Computed values

With r2SCAN, we obtain for Hf2RhAu (P4/mmm) (on the lattice of Hf2RhZn) a DOS near EF (about ±0.2 eV) of 0.840 states/eV per atom and a mean magnitude of the group velocity on the Fermi surface of 5.123 10⁵ m/s.
With MACE-MPA-0 (machine-learned potential), we obtain for KICl2 (P63/mmc) an atomic volume of 44 Å^3/atom. Experiment gives KICl2 (P21/c) a volume of 33.47 Å³/atom (diffraction).